Simulation summary

## tetragonal SnTiO3 in P4mm
DFT (PBEsol) results
theoretical VBM–CBM gap: 0.9 eV
experiment: SnTiO3 (R-3): band gap = 1.82 eV (powder, diffuse reflectance)

## w-BN in #186
HSE06 hybrid DFT results
theoretical VBM–CBM gap: 6.7 eV
experiment: BN (hexagonal, P63/mmc): band gap = 6.0 eV (direct)